Computed values

Crystal & Space group & Case & experiment & Method & Remark & Result \\
\hline
α-MoB$_2$ & - & - & volume 8.14 Å³/atom (diffraction) & PBEsol & - & volume 8.6 Å³ per atom \\
Sc$_5$Ag$_4$Zn & #123 & ε_[110] = -3%, uniaxial & - & PBEsol & doubtful & energy relative to the unstrained cell 4.802 meV/atom \\
CoNiAl4O8 & F-43m & - & - & PBEsol & not the ground state & energy of formation -2.36 eV per atom \\
LiIn$_2$Se$_3$I & #8 & - & - & r²SCAN & - & calculated band gap 1.75 eV \\
Pt$_2$PdNi$_4$ & #12 & without spin polarization & - & PBEsol & - & density of states within about 0.4 eV of the Fermi level 2.045 states/eV per atom; energy relative to the ferromagnetic start 44.85 meV per Ni atom \\
Na3TaF8 & C2/c & at 2 GPa & - & GW (G0W0 from PBE) & - & calculated band gap 9.25 eV \\
Re$_4$Fe$_2$PtCo$_3$ & #99 & - & - & PBEsol+DMFT & - & largest lasting moment of a d shell in the paramagnet 1.635 μB; largest instantaneous moment of a d shell 2.209 μB \\
ZrP$_2$O$_6$H$_2$ & #164 & biaxially strained by +1.6% in the (0001) plane & - & HSE06+D3 & - & mean electron mass 0.94 electron masses \\